{"formula": "Pt2Ta", "sg": "Immm, orthorhombic", "case": "external pressure of 3 GPa", "measured": "Pt2Ta (Cmcm) at ambient pressure: volume = 15.90 Å³/atom (diffraction)", "xc": "EAM (force field)", "remark": "doubtful: it relaxed to a cell whose proportions differ from the given one's by over 8%", "volume [Å³/atom]": 16.0}
{"formula": "Ag2Ni3In", "sg": "R-3m", "case": "on the lattice of Mg2Ni3In", "xc": "r2SCAN", "density of states within about 0.2 eV of the Fermi level [states/eV per atom]": 0.737, "Drude plasma energy (mean over directions) [eV]": 3.853, "Drude plasma energy (in the basal plane) [eV]": 3.707, "Drude plasma energy (along c) [eV]": 4.128, "resistivity times mean free path, ρλ (mean over directions) [10⁻¹⁶ Ω m²]": 11.87, "resistivity times mean free path, ρλ (in the basal plane) [10⁻¹⁶ Ω m²]": 11.95}